Computed values

compound, space group, system, method, remark, calculated electronic band gap [eV], experimental value
ordered Cd0.75Hg0.25Se0.25Te0.75, Cm, -, r2SCAN, -, 0.4, -
RuCo2PtAl4(11-20) slab, R-3m, t_film = 10.3 Å, PBEsol, -, 0.0, -
Pd4AuZn5(110) slab, P4/mmm, t_film = 4.1 Å, PBEsol, -, 0.0, -
Ti3MoRh, Cmcm, "(001) surface, 8.8 Å film", HSE12s, -, 0.0, -
BiSbSSeTe, C2/m, -, HSE06+D3(BJ), -, 0.2, -
MgFeIr2(110) slab, Fm-3m, t_film = 8.5 Å, HSE06, -, 0.0, -
InAlGaP2As, C2, -, r2SCANh, -, 2.2, -
PtSe2 (platinum diselenide), R-3m, "2D slab, N = 3 layers", HSE06+D3, -, 1.2, "PtSe2 (1T, P-3m1): band gap 1.95 eV (monolayer, film, scanning tunnelling spectroscopy)"
Cr2Rh3Pt4(001) slab, C2/m, t_film = 7.6 Å, LDA, not the ground state, 0.0, -
YZrCo2(110) slab, P4/mmm, t_film = 4.5 Å, HSE12s, -, 0.0, -
Nb3N(100) slab, Pnma, t_film = 8.2 Å, HSE06, -, 0.0, -
K4LiCuAsSb, Cm, -, PBEsol, -, 1.0, -
TaFe(110) slab, Pm-3m, t_film = 10.7 Å, PBEsol+DMFT, -, 0.0, -
Rb2CdO2, Pbcn, "(001) surface, 9.4 Å film", r2SCAN, -, 1.7, -
Sr2Ni3(10-10) slab, P-3m1, t_film = 10.5 Å, HSE03, -, 0.0, -
Li5CuSb2S8, P1, -, HSE06, -, 2.4, -